Simulation summary

1. ZnPdBr6 (No. 12): r²SCAN+rVV10 volume 30.8 Å^3/atom
2. BaLa2In2S7 (No. 55): r2SCAN volume 24.9 Å^3/atom
3. Y6AsP3Se2 (No. 12): r2SCAN volume 23.5 Å^3/atom
4. ZnScInO4 (No. 74): r2SCAN volume 12.3 Å^3/atom
5. CuScSnS3 (No. 36): r2SCAN volume 20.4 Å^3/atom
6. HoPdGe (No. 44): r2SCAN volume 19.1 Å^3/atom
7. BiHfSnO6 (No. 102): r2SCAN volume 13.3 Å^3/atom
8. Y3Co2Ga3 (Cmcm): r2SCAN volume 19.6 Å^3/atom
9. K3LiZn2F9 (No. 164): r2SCAN volume 12.7 Å^3/atom
10. TaNiAs2 (No. 62): r2SCAN volume 15.4 Å^3/atom
11. Zr10Bi3Sb3 (No. 189): r2SCAN volume 23.2 Å^3/atom
12. Hg6Ge2O7 (No. 12): r2SCAN volume 18.1 Å^3/atom
13. RbPbSmBr6 (No. 163): r²SCAN+rVV10 volume 39.2 Å^3/atom
14. Zr2GeTe (R3m): r2SCAN volume 22.7 Å^3/atom
15. CaGaNpCl6 (No. 163): r²SCAN+U volume 31.1 Å^3/atom
16. Pu2CS (R-3m): r2SCAN volume 19.3 Å^3/atom
17. C8H5F (No. 4): r²SCAN+rVV10 volume 10.2 Å^3/atom [measured: volume 10.96 Å³/atom (90 K, diffraction)]
18. Y4GeSe3 (I4/mmm): r2SCAN volume 24.4 Å^3/atom
19. Hf2Zr3Rh3 (No. 71): r2SCAN volume 18.6 Å^3/atom
20. TlCaTaS4 (No. 11): r²SCAN+rVV10 volume 26.9 Å^3/atom
21. Ag2ZnGa8 (C2/m): r2SCAN volume 18.8 Å^3/atom
22. TiNiRhGe (No. 119): r2SCAN volume 13.4 Å^3/atom
23. CmS (No. 225): r2SCAN volume 22.3 Å^3/atom
24. Y3AgN (No. 74): r2SCAN volume 21.7 Å^3/atom